{"formula": "Y4IrO3", "sg": "Cmmm, no. 65", "xc": "DFT (PBEsol)", "formation energy per atom [eV per atom]": -2.17}
{"formula": "Ti3Nb3Au2", "sg": "R32", "xc": "DFT (PBEsol)", "electronic density of states near the Fermi level (within about 0.2 eV) [states/eV per atom]": 0.658}
{"formula": "chromium monotelluride", "sg": "I-4m2, no. 119", "experimental value": "CrTe (NiAs type, P63/mmc): ordered moment = 2.45 μB (for Cr)", "xc": "r2SCAN meta-GGA", "remark": "not the ground state", "electronic density of states near the Fermi level (within about 0.4 eV) [states/eV per atom]": 0.363, "maximum local spin moment [Bohr magnetons]": 3.821}
{"formula": "Pt2Al3", "sg": "P-3m1, no. 164", "case": "-2.4% axial strain in the [0001] direction", "xc": "r2SCAN meta-GGA", "electronic density of states near the Fermi level (within about 0.2 eV) [states/eV per atom]": 0.172, "σ (uniaxial, tension positive) [GPa]": -7.281}
{"formula": "body-centered cubic platinum", "experimental value": "Pt (Fm-3m): volume = 15.09 Å³/atom (diffraction)", "xc": "HSE03", "atomic volume [Å^3/atom]": 15.3}
{"formula": "gamma-TiAl", "sg": "P4/mmm", "case": "+2.25% uniaxial strain along [110]", "xc": "DFT-LDA", "electronic density of states near the Fermi level (within about 0.2 eV) [states/eV per atom]": 0.920, "average Fermi velocity [10⁵ m/s]": 3.630, "total energy per atom referenced to zero strain [meV/atom]": 2.660, "σ (uniaxial, tension positive) [GPa]": 2.748}
{"formula": "Na4TeO5", "sg": "I4, no. 79", "case": "(110)-plane biaxial strain: +1%", "xc": "SCAN", "average electron effective mass [mₑ]": 0.48}
{"formula": "In4Sb3Se", "sg": "Pmm2, no. 25", "xc": "PET-OMat-S (machine-learned potential)", "remark": "without LO-TO splitting", "ω_max(Γ) [1/cm]": 140}